Calculated properties

| compound | symmetry | system | method | remark | volume [A^3/atom] | measured |
|---|---|---|---|---|---|---|
| Sc2GeTe | #156 | - | DFT-PBEsol | - | 23 | - |
| PbAg2SiO4 | #82 | pressure: 12 GPa | DFT-r2SCAN | - | 13 | - |
| Ru3V5 | #123 | - | DFT-r2SCAN | - | 13 | - |
| Pb2Ni2Np | #139 | - | DFT-r2SCAN | - | 22 | - |
| VBiSe4 | #52 | - | SevenNet-l3i5 (machine-learned potential) | - | 25 | - |
| C12H8N2Te4 | #2 | - | rVV10 | - | 13 | - |
| ordered Zn0.75Cd0.25SnAs1.5Sb0.5 | #1 | - | DFT-r2SCAN | - | 28 | - |
| Ni2CoGe | #123 | - | r2SCAN+rVV10 | doubtful | 11 | - |
| orthorhombic lanthanum cuprate | - | (001) plane strained biaxially by +1% | DFT-r2SCAN | - | 14 | unstrained La2CuO4 (Cmce): volume 13.58 Å³/atom (diffraction) |
| Li4Sr4Bi3Sb | I4mm | +1.5% uniaxial strain along [100] | DFT-r2SCAN | - | 29 | - |
| AgZrSi2 | #129 | - | DFT-r2SCAN | - | 17 | - |
| Al2SeSCl2 | #6 | - | rev-vdW-DF2 | - | 25 | - |
| Al4AgCoSc2 | #38 | - | DFT-r2SCAN | - | 17 | - |
| ordered Cd0.2Mg0.8S0.6Te0.4 | #44 | - | optB88-vdW | - | 28 | - |
| Cu3ZnMg2Sr2Si4 | #8 | - | DFT-PBEsol | - | 18 | - |
| Al3B3N3SbP2 | #157 | (0001) plane strained biaxially by -0.75% | DFT-r2SCAN | - | 12 | - |
| Sn2Te2Se | #36 | - | SevenNet-l3i5 (machine-learned potential) | - | 31 | - |
| 1T-MoS2 | P-3m1 | - | HSE06+D3(BJ) | - | 16 | MoS2 (R3m): volume 17.68 Å³/atom (diffraction) |
| CuGaSi2O6 | R3 | -2% biaxial strain in the (0001) plane | DFT-PBEsol | - | 9 | - |
| Al3Ag2Ni | #156 | - | MACE-MPA-0 (machine-learned potential) | - | 16 | - |
| InAu6Cu2 | #71 | - | DFT-r2SCAN | - | 17 | - |
| Cu6Hf2TiAs6 | P-31m | - | DFT-r2SCAN | - | 17 | - |
| Ti2NbCr3N6 | #156 | - | PET-OMat-S (machine-learned potential) | - | 9 | - |
| GaRuMnNb | #216 | (001) plane strained biaxially by -3% | DFT (LDA) | - | 13 | - |